Q: What does DFT-r2SCAN give for Ti8Mo4CN3 (P-3m1) (lattice fixed to that of Zr8Mo4CN3)?
A: The computed VBM–CBM gap is 0.0 eV.

Q: What does DFT-PBEsol give for cubic perovskite CsCdF3?
A: The computed VBM–CBM gap is 3.2 eV.

Q: What does DFT-HSE06 give for BiSbS3 (C2/m) (lattice fixed to that of BiSbSe3)?
A: The computed VBM–CBM gap is 1.5 eV.

Task: estimate the PBE0+D3(BJ)-ATM result for Ba2InTaO6 (P4/mmm).
Answer: computed VBM–CBM gap 2.6 eV

Q: What does DFT-PBE give for Ba2HgZnO4 (P4/mmm) ((001) biaxial strain, ε = -1%)?
A: The computed VBM–CBM gap is 0.0 eV.

Task: estimate the HSE06@PBE result for SrAl2ZrO6 (Imm2).
Answer: computed VBM–CBM gap 5.5 eV

Task: estimate the DFT-HSE06 result for a 2D sheet of ScBiTa2O4S4.
Answer: computed VBM–CBM gap 2.8 eV

Q: What does SCAN give for NbRu3O8 (Cmmm) (ε_[100] = -4.5%, uniaxial)?
A: The computed VBM–CBM gap is 0.0 eV.

Experimentally, unstrained Ga2PAs (alloy, F-43m) has a band gap of 2.0 eV (300 K).
Q: What does mBJ give for Ga2PAs (Pmn2_1) ((001) biaxial strain, ε = -1%) (remark: doubtful: the k-points may have missed a band edge, or a crossing of bands)?
A: The computed VBM–CBM gap is 2.0 eV.

Measurements on WSe2 (P63/mmc) find a band gap of 1.2 eV (n-type).
Task: estimate the GW (G0W0@PBE) result for 2H-WSe2 (P6_3/mmc) (-4.5% biaxial strain in (0001), no Poisson relaxation).
Answer: computed VBM–CBM gap 1.1 eV

Task: estimate the DFT-PBEsol result for a 2D sheet of Pt2SSe3 (lattice fixed to that of Ge2SSe3).
Answer: computed VBM–CBM gap 1.1 eV

Q: What does DFT-PBE give for Mg2Pb (Fm-3m) (+1.5% biaxial strain in the (001) plane, other dimensions held)?
A: The computed VBM–CBM gap is 0.0 eV.

Q: What does DFT-PBEsol give for Pb3S2Se (Immm) (ε_[100] = +0.75%, uniaxial) (remark: doubtful: the gap is so narrow that the bands may be crossed or inverted)?
A: The computed VBM–CBM gap is 0.1 eV.

Q: What does DFT-PBE give for LiH2OCl (Cmcm) ((100) biaxial strain, ε = +1.5%)?
A: The computed VBM–CBM gap is 5.3 eV.

Task: estimate the DFT-PBE result for PtNi3 (Cmmm) (applied [010]–[100] shear of +4.5%).
Answer: computed VBM–CBM gap 0.0 eV

Task: estimate the DFT-PBE result for TaVO5 (Pm) (lattice fixed to that of TaNbO5).
Answer: computed VBM–CBM gap 0.5 eV

Q: What does PBE0 give for NaMgAs (P4/nmm) ((001) biaxial strain, ε = -2.25%)?
A: The computed VBM–CBM gap is 2.5 eV.

Q: What does HSE06@PBE give for AlBN2 (R3m) (ε_[0001] = -0.5%, uniaxial)?
A: The computed VBM–CBM gap is 4.5 eV.

Task: estimate the GW (G0W0@PBE) result for Rb2ClBr (P4/mmm) (+3% biaxial strain in (001), no Poisson relaxation).
Answer: computed VBM–CBM gap 6.3 eV

When Si3N4 (Fd-3m) is measured, the band gap is 5.05 eV (γ, spinel).
Q: What does DFT-PBE give for cubic Si3N4?
A: The computed VBM–CBM gap is 3.4 eV.

Task: estimate the optB86b-vdW result for a 2D sheet of TaMoS4 (strained +0.8% along both in-plane axes).
Answer: computed VBM–CBM gap 0.0 eV

Q: What does PBE+D3(BJ) give for AgCuAu2Sn2 (Immm) (ε_[001] = +0.75%, uniaxial)?
A: The computed VBM–CBM gap is 0.0 eV.

Task: estimate the revTPSS result for TiVO4 (I-4m2) (ε_[001] = +1%, uniaxial).
Answer: computed VBM–CBM gap 0.0 eV

Experiment gives Si0.5Ge0.5 (alloy, amorphous) an optical gap of 1.45 eV (film, hydrogenated a-Si,Ge:H, about 50 at.% Ge, glow discharge, Tauc plot).
Q: What does DFT-HSE06 give for SiGe (Ama2)?
A: The computed VBM–CBM gap is 1.0 eV.